At the HSE06@PBE level, the point defect P_{Se}^0 (4-fold site) in NaPSe2 in C2/m (32-atom supercell) shows a calculated widest gap near the Fermi level of 0.759 eV, a calculated gap between filled and empty levels of 0.759 eV, a net spin moment of the cell of 1 μB and a largest spin moment on one atom of 0.123 μB.
According to DFT-PBE, MgSe2O5 in Pbcn has a calculated widest gap near the Fermi level of 3.055 eV and a calculated gap between filled and empty levels of 3.055 eV.
According to DFT-PBE, the point defect Te_{Br} in rock-salt LiBr (1/16 substitution) has a calculated widest gap near the Fermi level of 3.898 eV and a calculated gap between filled and empty levels of 0.000 eV. Experimentally, undoped LiBr (NaCl structure, Fm-3m) has a band gap of 7.6 eV.
At the r2SCAN0 level, Mg4S3Te in P3m1 shows a calculated widest gap near the Fermi level of 3.168 eV and a calculated gap between filled and empty levels of 3.168 eV.
At the mBJ level, the point defect Cd_{Ga} in AlScGaN3 in I4mm (1/5 substitution) shows a calculated widest gap near the Fermi level of 1.805 eV and a calculated gap between filled and empty levels of 0.000 eV.
At the PBE0 level, the point defect Ge_{Si}^0 (next to 4 Si) in GeSi3 in R3m (64-atom supercell) shows a calculated widest gap near the Fermi level of 1.908 eV and a calculated gap between filled and empty levels of 1.908 eV.
At the DFT-PBE level, the point defect V_{O}^0 (next to 1 Nb) in ScNbO4 in P2_1 (24-atom supercell) shows a calculated widest gap near the Fermi level of 2.924 eV and a calculated gap between filled and empty levels of 0.038 eV. Experimentally, undoped ScNbO4 (monoclinic wolframite-type, P2/c) has a band gap of 4.8 eV (powder, UV-vis diffuse reflectance).
According to DFT-PBE, BaSiN2 in P2_1/c has a calculated widest gap near the Fermi level of 2.951 eV and a calculated gap between filled and empty levels of 2.951 eV. In the lab, BaSiN2 (Cmce) shows an optical gap of 4.1 eV (roughly, at an unstated temperature).